With PBE0@PBE, we obtain for the ordered Ge<sub>0.25</sub>Si<sub>0.75</sub>(11-20) surface in P3m1 (11.7-Å-thick slab passivated with hydrogen) a computed E<sub>g</sub> of 2.37 eV.

With HSE06@PBE, we obtain for NbTaNa<sub>2</sub>O<sub>6</sub> in P4/m a computed E<sub>g</sub> of 3.77 eV.

Calculations on ordered InSe<sub>0.5</sub>S<sub>0.5</sub> in Pmn2<sub>1</sub> with DFT (PBEsol) yield a computed E<sub>g</sub> of 1.16 eV.

Calculations on Ca3MgO4 in Pm-3m with DFT (PBEsol) yield a computed E<sub>g</sub> of 3.45 eV.

With PBE0, we obtain for Li3Cl2I in I4/mmm a computed E<sub>g</sub> of 6.36 eV.

Calculations on ZrHf<sub>2</sub>Si<sub>3</sub>O<sub>12</sub> in P1 with HSE06@PBE yield a computed E<sub>g</sub> of 6.48 eV.

With r2SCAN+D3(BJ), we obtain for a sheet of β-GaSe in P63/mmc (2 layers) a computed E<sub>g</sub> of 2.00 eV. Measurements on GaSe (P63/mmc) find a band gap of 2.3 eV (film, 3 layers, 77 K, scanning tunnelling spectroscopy).

Calculations on the diamond cubic tin(001) surface (11.4-Å-thick slab passivated with hydrogen) with DFT (PBE) yield a computed E<sub>g</sub> of 0.31 eV. Experiment gives bulk Sn (Fd-3m) a band gap of 0 eV (at an unstated temperature).

Calculations on HfPbNP in R3m with DFT (PBEsol) yield a computed E<sub>g</sub> of 0.00 eV.

Calculations on WRb<sub>4</sub>SeO<sub>6</sub> in P3 with hybrid DFT (HSE06) yield a computed E<sub>g</sub> of 3.85 eV.

With hybrid DFT (HSE06), we obtain for the ordered Sr<sub>0.5</sub>Ca<sub>0.5</sub>(110) surface in P4/mmm (11.5 Å slab) a computed E<sub>g</sub> of 0.00 eV.

With GW (G0W0@PBE), we obtain for AlBN2 in Amm2 a computed E<sub>g</sub> of 4.45 eV.

With DFT-LDA, we obtain for Pb2SSe in R-3m (remark: doubtful: the gap is so narrow that the bands may be crossed or inverted) a computed E<sub>g</sub> of 0.14 eV. Measurements on PbS0.5Se0.5 (alloy, Fm-3m) find a band gap of 0.33 eV (300 K).

With DFT-LDA, we obtain for ZnSe in P4/nmm a computed E<sub>g</sub> of 1.54 eV. As measured, ZnSe (F-43m) has a band gap of 2.82 eV.

With PBE0@PBE, we obtain for the GeSi<sub>2</sub>N<sub>4</sub>(010) surface in P2<sub>1</sub>/m (5.9 Å slab) a computed E<sub>g</sub> of 3.73 eV.

Calculations on the (110) surface of HfSiO4 in F-43m (8.7 Å film) with vdW-DF-cx yield a computed E<sub>g</sub> of 0.83 eV. Experiment gives bulk HfSiO4 (amorphous) a band gap of 6.0 eV.

Calculations on a sheet of TiPI in P3m1 (1L) with PBE+D3(BJ) yield a computed E<sub>g</sub> of 0.83 eV.

Calculations on the NbTaAsP(100) surface in Imm2 (10.1 Å slab) with RPBE yield a computed E<sub>g</sub> of 0.00 eV.

With vdW-DF-cx, we obtain for ordered Mg<sub>0.25</sub>Zn<sub>0.75</sub>O in Pm-3m a computed E<sub>g</sub> of 1.22 eV. Experimentally, Mg0.25Zn0.75O (alloy, wurtzite, P63mc) has a band gap of 3.8 eV (film, 300 K, optical absorption).

With RPBE, we obtain for the Au<sub>4</sub>Cr(110) surface in I4/m (4.6 Å slab) a computed E<sub>g</sub> of 0.00 eV.

Calculations on the (11-20) surface of CoFe in P-6m2 (6.2 Å film) with DFT (PBEsol) (remark: doubtful) yield a computed E<sub>g</sub> of 0.00 eV. When bulk CoFe (phase not stated) is measured, the band gap is 0 eV (metallic, no gap).

With DFT (r2SCAN), we obtain for Ga<sub>2</sub>InScN<sub>4</sub> in Pm a computed E<sub>g</sub> of 2.02 eV.

With PBE+D3(BJ), we obtain for Bi<sub>2</sub>As<sub>2</sub>SeTe<sub>5</sub> in P2/m a computed E<sub>g</sub> of 0.00 eV.

Calculations on a sheet of BiSbTe<sub>3</sub> in R3m (2 monolayers) with DFT-LDA yield a computed E<sub>g</sub> of 0.42 eV.